Calculated properties

1. CsLaTe2 (R-3m), neutral Te vacancy, 28-atom cell: AM05 (remark: doubtful: the moment doesn't fit the electron count, so bands are partly filled on this k-mesh) calculated largest gap near EF 1.400 eV, calculated E_LUMO − E_HOMO 0.000 eV
2. CuC₂N₃ (Cmcm, no. 63): M06-2X calculated largest gap near EF 6.120 eV, calculated E_LUMO − E_HOMO 6.120 eV
3. InAl₃P₃As (Cm, no. 8): PBEsol+D3(BJ) calculated largest gap near EF 1.391 eV, calculated E_LUMO − E_HOMO 1.391 eV
4. Al₂Te₅ (C2/m, no. 12), indium replacing aluminum, 1/10 substitution: r²SCAN+D3(BJ) calculated largest gap near EF 1.134 eV, calculated E_LUMO − E_HOMO 1.134 eV
5. ordered In₀.₅Ga₀.₅P (P4̄m2, no. 115), neutral phosphorus-on-indium antisite defect (site 1 of 2), 32-site supercell: HSE (remark: doubtful: the cell, or its vacuum, may be too small for this result) calculated largest gap near EF 0.958 eV, calculated E_LUMO − E_HOMO 0.958 eV [measured: In0.5Ga0.5P (phase not stated): band gap = 1.83 eV (p-type)]
6. KBaVF₆ (P3m1, no. 156), neutral fluorine vacancy defect (site 2 of 2), 27-site supercell: r²SCAN calculated largest gap near EF 4.053 eV, calculated E_LUMO − E_HOMO 0.000 eV
7. chalcopyrite-type CuPN₂: SCAN+rVV10 calculated largest gap near EF 2.148 eV, calculated E_LUMO − E_HOMO 2.148 eV
8. Sr₆Sn₂O (P2₁/c, no. 14): HSE calculated largest gap near EF 0.477 eV, calculated E_LUMO − E_HOMO 0.477 eV
9. La₄Ti₃O₁₂ (R3̄, no. 148): r²SCANh calculated largest gap near EF 4.316 eV, calculated E_LUMO − E_HOMO 4.316 eV [measured: optical gap = 3.9 eV (at an unstated temperature, from a diffuse-reflectance Tauc plot, on a powder)]
10. Ga₅AlN₄P₂ (P3, no. 143), carbon replacing nitrogen (next to 1 Al and 3 Ga), 1/12 substitution: BLYP+D3 calculated largest gap near EF 0.781 eV, calculated E_LUMO − E_HOMO 0.000 eV
11. GeS, aluminum replacing germanium in a sheet, 1/16 substitution: HISS calculated largest gap near EF 1.889 eV, calculated E_LUMO − E_HOMO 1.334 eV, net spin magnetisation per cell 1 μB, maximum local spin moment 0.222 μB
12. BaWO₄ (C2/c, no. 15), platinum replacing tungsten, 1/4 substitution: HLE17 (remark: doubtful) calculated largest gap near EF 1.900 eV
13. CaTl2HgF6 (P1), neutral Tl vacancy (6-fold site), 30-atom cell: HSE calculated largest gap near EF 2.196 eV, calculated E_LUMO − E_HOMO 1.353 eV, net spin magnetisation per cell 1 μB, maximum local spin moment 0.382 μB
14. InSiTe₃ (P3̄1m, no. 162): M05-2X calculated largest gap near EF 3.344 eV, calculated E_LUMO − E_HOMO 3.344 eV
15. Zr₂TiNi₄Sb₄ (I4̄2m, no. 121), phosphorus replacing antimony (site 1 of 2), 1/12 substitution: HSE calculated largest gap near EF 0.762 eV, calculated E_LUMO − E_HOMO 0.762 eV
16. Ag₂BiO₃ (Pnn2, no. 34), bromine replacing oxygen (site 1 of 3), 1/12 substitution: LDA calculated largest gap near EF 0.935 eV, calculated E_LUMO − E_HOMO 0.029 eV [measured: undoped Ag2BiO3 (orthorhombic Pnn2): band gap = 1.25 eV (ceramic, spectroscopic ellipsometry)]
17. GaAl7Sb8 (P1), neutral Al vacancy (site 2 of 7), 48-atom cell: GGA-PBEsol calculated largest gap near EF 0.797 eV, calculated E_LUMO − E_HOMO 0.000 eV
18. Pb₃Cd₅S₆Te₂ (Cm, no. 8): HSE calculated largest gap near EF 1.660 eV, calculated E_LUMO − E_HOMO 1.660 eV
19. K₂H₂MnOF₅ (P2₁/m, no. 11): HSE (remark: not the ground state; doubtful) calculated largest gap near EF 3.238 eV
20. CaScCuSe₃ (Cmcm, no. 63), nickel replacing copper, 1/6 substitution: r²SCAN calculated largest gap near EF 0.329 eV, calculated E_LUMO − E_HOMO 0.329 eV
21. reidite (ZrSiO₄), titanium replacing zirconium, 1/4 substitution: sX-LDA calculated largest gap near EF 4.116 eV, calculated E_LUMO − E_HOMO 4.116 eV [measured: undoped ZrSiO4 (I41/amd): band gap = 7.1 eV (estimate from synchrotron-excited luminescence spectra)]
22. majindeite (Mg₂Mo₃O₈), iron replacing magnesium (4-fold site), 1/4 substitution: HSE (remark: doubtful: this method may have relaxed the cell to another structure than the given one) calculated largest gap near EF 0.622 eV, calculated E_LUMO − E_HOMO 0.000 eV, maximum local spin moment 4.023 μB
23. HfSi2C3 (Imm2): HSE calculated largest gap near EF 1.226 eV, calculated E_LUMO − E_HOMO 1.226 eV
24. In₃AlP₃As (Pmm2, no. 25): HSE calculated largest gap near EF 1.510 eV, calculated E_LUMO − E_HOMO 1.510 eV
25. SnS2 (R-3m), Lu substituting for Sn (site 1 of 2), 1 in 12: HSEsol calculated largest gap near EF 1.722 eV, calculated E_LUMO − E_HOMO 0.000 eV, net spin magnetisation per cell 1 μB, maximum local spin moment 0.123 μB [measured: undoped SnS2 (P-3m1): band gap = 2.17 eV]
26. HgO (P3₂21, no. 154), selenium replacing mercury, 1/12 substitution: HSE (remark: doubtful) calculated largest gap near EF 1.160 eV [measured: undoped HgO (Pnma): band gap = 1.9 eV (powder)]
27. HgZn2SSe2 (Imm2), Br substituting for Se (next to 4 Zn), 1 in 10: v2-sregTM calculated largest gap near EF 0.653 eV, calculated E_LUMO − E_HOMO 0.000 eV
28. La₂Zr₂O₇ (Fd3̄m, no. 227), ruthenium replacing zirconium, 1/8 substitution: HSE12 calculated largest gap near EF 2.883 eV, calculated E_LUMO − E_HOMO 2.883 eV, net spin magnetisation per cell 2 μB, maximum local spin moment 1.446 μB
29. Na₂CaZn₂O₄ (C2/m, no. 12), gold replacing zinc, 1/6 substitution: HISS calculated largest gap near EF 2.078 eV, calculated E_LUMO − E_HOMO 1.842 eV, net spin magnetisation per cell 1 μB, maximum local spin moment 0.315 μB
30. alpha-B, substitutional phosphorus dopant (7-fold site), 1/48 substitution: LDA calculated largest gap near EF 0.883 eV, calculated E_LUMO − E_HOMO 0.883 eV [measured: undoped B (phase not stated): band gap = 1.5 eV (300 K)]
31. cation-ordered rock-salt Li₃NbO₄, arsenic replacing oxygen (next to 5 Li and 1 Nb), 1/16 substitution: RS-DDH (remark: doubtful) calculated largest gap near EF 2.461 eV
32. BeZn₇Te₈ (Amm2, no. 38), indium replacing zinc (site 1 of 4), 1/14 substitution: HSE calculated largest gap near EF 1.562 eV, calculated E_LUMO − E_HOMO 0.000 eV